First-principles data

Formula	Symmetry	Case	Functional	Remark	Result	experimental value
trigonal Ge₂SbGaTe₅	P3m1	-	SCAN	-	D(E) averaged from about 0.2 eV below to about 0.2 eV above EF 0.276 states/eV per atom	-
hexagonal TiWSi	P6̄2m	-	RPBE	-	average volume per atom 15.5 Å^3/atom	-
trigonal CdZnO₂	P3m1	-	MACE-MPA-0+D3(BJ) (machine-learned potential)	-	average volume per atom 14.2 Å^3/atom	-
tetragonal SrSnO₃	P4/mbm	-1.5% biaxial strain in the (001) plane	MACE-MPA-0+D3(BJ) (machine-learned potential)	-	E_strain 5.248 meV/atom; avg. in-plane stress (+ = tension) -4.300 GPa	-
SnSiO4	Cc	-	DFT (r2SCAN)	-	unit-cell edge length a 9.656 angstrom; lattice constant b 5.031 angstrom; length of lattice vector c 8.874 angstrom; calculated density 3.580 g cm⁻³; average nearest-neighbor distance 1.670 angstrom; cell angle beta (conventional cell) 114.9 degrees	-
monoclinic Sc₇AlN₈	C2/m	+2.4% uniaxial strain along [100]	DFT (PBEsol)	-	maximum distance from Sc to its first-shell neighbors 2.317 angstrom; mean strain normal to the load axis -0.499 %	-
SrIn2Se4	Cccm	-	DFT (PBEsol)	-	hole effective mass (harmonic mean over directions) 0.624 mₑ	-
CoPt2NiSi4	Pm	-	DFT (r2SCAN)	-	D(E) averaged from about 0.2 eV below to about 0.2 eV above EF 0.280 states/eV per atom	-
monoclinic MgZn₂O₃	Cm	Cm order with 44% unlike pairs	r²SCAN+D4	doubtful: it includes the strain energy of another functional's geometry	E − E(Cm order, 50% unlike pairs) 7.150 meV/atom	-
tetragonal BaCdAsF	P4/nmm	-	DFT (PBE)	-	electron effective mass 0.24 mₑ	-
Nb2AlC MAX phase	P63/mmc	-	DFT (PBE)	-	average volume per atom 14.6 Å^3/atom	-
NaCl-type BaSe	-	+1.2% uniaxial strain along [111]	GW (G₀W₀@PBE)	-	theoretical Eg 3.08 eV	unstrained BaSe (Fm-3m): band gap 3.6 eV
monoclinic ScAlO₃	C2/m	-	DFT-LDA	-	shortest center-to-vertex distance in the O coordination polyhedron 1.785 angstrom; maximum distance from O to its first-shell neighbors 2.272 angstrom	-
rhombohedral Zr₂MnCoSe₂	R3m	-1% biaxial strain in the (0001) plane	MACE-MPA-0 (machine-learned potential)	-	average volume per atom 17.0 Å^3/atom	-
rhombohedral PbSnCTe	R3m	+3% uniaxial strain along [11-20]	DFT (PBE)	-	D(E) averaged from about 0.2 eV below to about 0.2 eV above EF 0.309 states/eV per atom; mean Fermi speed 9.123 10⁵ m/s	-
4H-SiC	-	+1.5% biaxial strain in the (0001) plane	DFT-LDA	-	theoretical Eg 2.12 eV	unstrained SiC (4H, P63mc): band gap 3.26 eV (below 5 K)